Calculated properties

Formula, Space group, Case, Method, Remark, Result, experiment
AlIr2Mn, "P4/mmm, tetragonal", -, PBEsol, without LO-TO splitting, highest-frequency Γ mode without LO–TO splitting 374 cm-1, -
Co3GaSc2, "R-3m, rhombohedral", [1-100] axis strained uniaxially by -0.5%, PBEsol+DMFT, -, calculated Eg 0.00 eV, -
Li2BaO2, P-3m1, -, vdW-DF-cx, -, heat of formation -2.22 eV/atom, -
In2PtRh, "P4/mmm, tetragonal", -, PBEsol, without LO-TO splitting, highest-frequency Γ mode without LO–TO splitting 192 cm-1, -
beta-trisilicon tetranitride, -, [11-20] axis strained uniaxially by -0.75%, r2SCAN, without LO-TO splitting, highest-frequency Γ mode without LO–TO splitting 1073 cm-1, "unstrained Si3N4 (beta, P63/m): highest zone-centre phonon = 1045 cm⁻¹ (ceramic, 300 K, micro-Raman)"
Au2BaGa2, "I4/mmm, tetragonal", -, PBEsol, -, bulk modulus 71 GPa, -
AlAs2In3P2, "Amm2, orthorhombic", -, PBEsol, -, heat of formation -0.26 eV/atom, -
F2Fe2OSe2Sr2, "I4/mmm, tetragonal", under 8 GPa, LDA, -, total magnetic moment per atom 0.80 μ_B/atom, -
Al2As4BeSi, "I-42m, tetragonal", -, PET-OMat-S (machine-learned potential), -, "elastic stiffness constant C44 59.40 GPa; Hill-averaged Poisson ratio 0.227; polycrystalline longitudinal sound velocity 5.931 km s⁻¹; speed of sound (shear waves, polycrystal) 3.527 km s⁻¹; Debye temperature from elastic constants 418.3 K", -
F2InTl, "Imma, orthorhombic", -, LMBJ, -, harmonic mean of the directional hole effective masses 0.844 m_e, -
F2HfO6P2, "P-3m1, trigonal", -, HSE06+BSE, -, ground-state direct-exciton binding energy 1.564 eV; energy of the lowest optically active exciton 5.793 eV; BSE refractive index at 589 nm 1.637, -
INaO6Sr2, "R-3, rhombohedral", -, PBEsol+D3(BJ), doubtful, harmonic mean of the directional hole effective masses 2.437 m_e, -
In2Al5As4Sb3, R3m, -, PBEsol, -, heat of formation -0.22 eV/atom, -
CsTaF6, Fm-3m, -, PBEsol+D3(BJ)-ATM, doubtful, me* 6.79 m_e, -
BaMgIn3, I-4m2, +1% biaxial strain in the (001) plane, HSE06, -, frequency of the lowest Γ-point optical mode (negative values denote imaginary frequencies) 45.54 cm-1, -
Be2Hg2S5Zn, "I-4m2, tetragonal", [110] axis strained uniaxially by -2.4%, PBEsol, -, V/N 19.0 Å3/atom, -
HP1-silicon(IV) sulfide, -, under 2 GPa, HSE06+D3, -, calculated min. direct gap 4.103 eV, -
CuRhRuTa, "Pmmm, orthorhombic", -, r2SCAN+rVV10, -, V/N 13.9 Å3/atom, -
Mg2PtAg, P4/mmm, -, HSE06, -, N(E) within ~0.2 eV of EF 0.293 states/eV per atom; Fermi-surface average of vF 9.281 10⁵ m/s, -
CaGeZn, "P4/nmm, tetragonal", -, WC, -, calculated Eg 0.00 eV, -
BrCl3CsOV, "P1, triclinic", +2% (100) biaxial strain, N12-SX, -, calculated Eg 2.25 eV, -
Ag2Al2SSe2Te, "C2, monoclinic", -, HSE06, -, mass density 4.822 g/cm^3; average nearest-neighbor distance 2.422 angstrom; a 12.43 angstrom; unit cell dimension b 6.017 angstrom; c-axis lattice parameter 6.073 angstrom; β (conventional cell) 117.0 deg, -
Be5Hf, "P6/mmm, hexagonal", -, PBEsol, -, N(E) within ~0.2 eV of EF 0.251 states/eV per atom; arithmetic mean of the Voigt and Reuss shear moduli 122.4 GPa; VRH-averaged elastic modulus E 282.0 GPa; elastic stiffness constant C11 268.6 GPa; elastic stiffness constant C12 87.43 GPa; elastic stiffness constant C13 54.39 GPa, -
BaCuGe3, "I4mm, tetragonal", -, PBEsol+D3, doubtful: it includes the strain energy of another functional's geometry, heat of formation -0.41 eV/atom, -